{"formula": "intermetallic HoIrSn", "sg": "No. 189", "xc": "DFT (r2SCAN)", "resistivity at 300 K (a) [μΩ cm]": 80, "resistivity at 300 K (c) [μΩ cm]": 34}
{"formula": "intermetallic LaRh2Ga2", "sg": "No. 129", "xc": "DFT (r2SCAN)", "resistivity at 300 K (a) [μΩ cm]": 56, "resistivity at 300 K (c) [μΩ cm]": 140}
{"formula": "Pd2Ga3", "sg": "P-3m1", "xc": "DFT (r2SCAN)", "resistivity at 300 K (a) [μΩ cm]": 16, "resistivity at 300 K (c) [μΩ cm]": 26}
{"formula": "LaMg2Cu9", "sg": "P63/mmc", "xc": "DFT (r2SCAN)", "resistivity at 300 K (a) [μΩ cm]": 31, "resistivity at 300 K (c) [μΩ cm]": 16}
{"formula": "CaGe3", "sg": "I4/mmm", "xc": "DFT (r2SCAN)", "resistivity at 300 K (a) [μΩ cm]": 43, "resistivity at 300 K (c) [μΩ cm]": 96}
{"formula": "hafnium zirconium carbide Hf2ZrC2", "sg": "No. 166", "xc": "PBEsol + SOC", "resistivity at 300 K (a) [μΩ cm]": 18, "resistivity at 300 K (c) [μΩ cm]": 32}
{"formula": "intermetallic SrRh2Sn2", "sg": "No. 129", "xc": "PBEsol + SOC", "resistivity at 300 K (a) [μΩ cm]": 29, "resistivity at 300 K (c) [μΩ cm]": 88}
{"formula": "hcp Hf", "sg": "No. 194", "xc": "DFT (r2SCAN)", "resistivity at 300 K (a) [μΩ cm]": 29, "resistivity at 300 K (c) [μΩ cm]": 27, "experimental value": "resistivity = 32 μΩ cm (hexagonal, single crystal, in the basal plane, 273 K), resistivity = 32.7 μΩ cm (hexagonal, single crystal, along c, 273 K)"}
{"formula": "intermetallic LaMg2Ni", "sg": "No. 63", "xc": "DFT (r2SCAN)", "resistivity at 300 K (a) [μΩ cm]": 36, "resistivity at 300 K (b) [μΩ cm]": 110, "resistivity at 300 K (c) [μΩ cm]": 56}
{"formula": "intermetallic SrAu5", "sg": "No. 191", "xc": "DFT (r2SCAN)", "resistivity at 300 K (a) [μΩ cm]": 26, "resistivity at 300 K (c) [μΩ cm]": 8.7}
{"formula": "Ca4Pd5P5", "sg": "Cmcm", "xc": "DFT-PBEsol", "resistivity at 300 K (a) [μΩ cm]": 30, "resistivity at 300 K (b) [μΩ cm]": 60, "resistivity at 300 K (c) [μΩ cm]": 77}
{"formula": "intermetallic La3Sn7", "sg": "No. 65", "xc": "PBEsol + SOC", "resistivity at 300 K (a) [μΩ cm]": 40, "resistivity at 300 K (b) [μΩ cm]": 79, "resistivity at 300 K (c) [μΩ cm]": 60}
{"formula": "manganese iron boride Mn2FeB2", "sg": "No. 127", "xc": "DFT-PBEsol", "resistivity at 300 K (a) [μΩ cm]": 30, "resistivity at 300 K (c) [μΩ cm]": 39}
{"formula": "thorium nickel hydride ThNi2H2", "sg": "No. 191", "xc": "DFT (r2SCAN)", "resistivity at 300 K (a) [μΩ cm]": 22, "resistivity at 300 K (c) [μΩ cm]": 12}
{"formula": "scandium titanium nitride Sc2TiN3", "sg": "No. 139", "xc": "DFT (r2SCAN)", "resistivity at 300 K (a) [μΩ cm]": 21, "resistivity at 300 K (c) [μΩ cm]": 15}
{"formula": "europium-intercalated graphite (EuC6)", "xc": "DFT-PBEsol", "resistivity at 300 K (a) [μΩ cm]": 26, "resistivity at 300 K (c) [μΩ cm]": 240, "experimental value": "resistivity = 50 μΩ cm (stage-1 graphite intercalation compound, in the basal plane, 298 K)"}
{"formula": "B19 MoIr", "xc": "PBEsol + SOC", "resistivity at 300 K (a) [μΩ cm]": 12, "resistivity at 300 K (b) [μΩ cm]": 11, "resistivity at 300 K (c) [μΩ cm]": 12}
{"formula": "intermetallic TaRu3", "sg": "No. 139", "xc": "PBEsol + SOC", "resistivity at 300 K (a) [μΩ cm]": 19, "resistivity at 300 K (c) [μΩ cm]": 28}
{"formula": "intermetallic NdNi2In", "sg": "No. 51", "xc": "DFT (r2SCAN)", "resistivity at 300 K (a) [μΩ cm]": 22, "resistivity at 300 K (b) [μΩ cm]": 21, "resistivity at 300 K (c) [μΩ cm]": 35}
{"formula": "SrLa2Ag3", "sg": "P4/mmm", "xc": "DFT (r2SCAN)", "resistivity at 300 K (a) [μΩ cm]": 32, "resistivity at 300 K (c) [μΩ cm]": 58}
{"formula": "tungsten cobalt phosphide WCoP2", "sg": "No. 194", "xc": "PBEsol + SOC", "resistivity at 300 K (a) [μΩ cm]": 30, "resistivity at 300 K (c) [μΩ cm]": 21}
{"formula": "cobalt tin germanide Co3SnGe2", "sg": "No. 191", "xc": "PBEsol + SOC", "resistivity at 300 K (a) [μΩ cm]": 54, "resistivity at 300 K (c) [μΩ cm]": 3.4}
{"formula": "LaCrAsO", "sg": "P4/nmm", "xc": "DFT-PBEsol", "resistivity at 300 K (a) [μΩ cm]": 61, "resistivity at 300 K (c) [μΩ cm]": 2900, "experimental value": "resistivity = 3800 μΩ cm (polycrystal, 300 K, four-probe)"}
{"formula": "tantalum selenide Ta5Se2", "sg": "No. 139", "xc": "PBEsol + SOC", "resistivity at 300 K (a) [μΩ cm]": 31, "resistivity at 300 K (c) [μΩ cm]": 120}
{"formula": "tungsten phosphide WP2", "sg": "No. 36", "xc": "PBEsol + SOC", "resistivity at 300 K (a) [μΩ cm]": 38, "resistivity at 300 K (b) [μΩ cm]": 54, "resistivity at 300 K (c) [μΩ cm]": 30}
{"formula": "Fe6Ge2B", "sg": "No. 189", "xc": "DFT-PBEsol", "resistivity at 300 K (a) [μΩ cm]": 27, "resistivity at 300 K (c) [μΩ cm]": 18}
{"formula": "intermetallic Zr3Rh2PdZn3", "sg": "No. 189", "xc": "DFT (r2SCAN)", "resistivity at 300 K (a) [μΩ cm]": 93, "resistivity at 300 K (c) [μΩ cm]": 44}
{"formula": "intermetallic Mg2In", "sg": "No. 189", "xc": "DFT (r2SCAN)", "resistivity at 300 K (a) [μΩ cm]": 16, "resistivity at 300 K (c) [μΩ cm]": 9.8}
{"formula": "lanthanum magnesium palladium phosphide LaMgPd2P2", "sg": "No. 164", "xc": "DFT (r2SCAN)", "resistivity at 300 K (a) [μΩ cm]": 36, "resistivity at 300 K (c) [μΩ cm]": 190}
{"formula": "intermetallic NdNiSn", "sg": "No. 62", "xc": "DFT (r2SCAN)", "resistivity at 300 K (a) [μΩ cm]": 100, "resistivity at 300 K (b) [μΩ cm]": 56, "resistivity at 300 K (c) [μΩ cm]": 96}
{"formula": "tetragonal Nb3Si", "xc": "DFT-PBEsol", "resistivity at 300 K (a) [μΩ cm]": 110, "resistivity at 300 K (c) [μΩ cm]": 110}
{"formula": "intermetallic Mg2IrAg2", "sg": "No. 139", "xc": "DFT (r2SCAN)", "resistivity at 300 K (a) [μΩ cm]": 6.6, "resistivity at 300 K (c) [μΩ cm]": 5.7}